Simulation summary

DFT (PBEsol) predicts that Sr2BN2I in R-3m, #166 has a cell volume per atom of 22.8 Å^3/atom. Measurements on Sr2BN2I (P21/m) find a volume of 23.97 Å³/atom (diffraction).

DFT (PBE) gives IrPd3Si4 in P4mm, #99 a volumetric mass density of 9.044 g/cm^3, a mean nearest-neighbour distance of 2.461 angstrom, a unit cell dimension a of 3.366 angstrom, a lattice constant c of 10.11 angstrom and a ⟨dNN⟩ (Ir site, 6-fold coordination) of 2.506 angstrom.